{"compound": "rhombohedral Au4SbSn", "space_group": "R3", "method": "GGA-PBE", "formation energy per atom [eV atom⁻¹]": -0.02}
{"compound": "bcc Fe", "space_group": "Im-3m", "system": "-3% biaxial strain in the (001) plane", "experimental value": "unstrained Fe (Im-3m): volume 11.78 Å³/atom (298 K, diffraction)", "method": "GGA-PBE", "average volume per atom [A^3/atom]": 11.0}
{"compound": "alpha-titanium", "space_group": "P63/mmc", "method": "revPBE", "N(E) within ~0.2 eV of EF [states/eV per atom]": 1.112, "average band velocity magnitude at EF [10⁵ m/s]": 2.681}
{"compound": "GeSi2", "space_group": "P-3m1", "system": "+2.4% biaxial strain in the (0001) plane", "method": "GGA-PBEsol", "frequency of the lowest Γ-point optical mode (negative values denote imaginary frequencies) [cm-1]": 70.45}
{"compound": "monoclinic Al3O8ScZn2", "space_group": "Cm", "method": "MACE-MPA-0 (machine-learned potential)", "remark": "without LO-TO splitting", "highest Γ-point phonon frequency [cm-1]": 848}
{"compound": "BaSrHf2O6", "space_group": "P4/mmm", "method": "PBE+D3(BJ)-ATM", "remark": "doubtful", "direction-averaged hole mass mh (harmonic mean) [m_e]": 1.304}
{"compound": "monoclinic CoNi2PdSi8", "space_group": "Cm", "system": "-0.8% (010) biaxial strain", "method": "GGA-PBEsol", "N(E) within ~0.4 eV of EF [states/eV per atom]": 0.212, "strain energy [meV per atom]": 1.522, "mean biaxial stress (tension positive) [GPa]": -2.214}
{"compound": "tetragonal AlInP2", "space_group": "P-4m2", "system": "+0.8% (001) biaxial strain", "method": "r²SCAN", "average volume per atom [A^3/atom]": 23.1}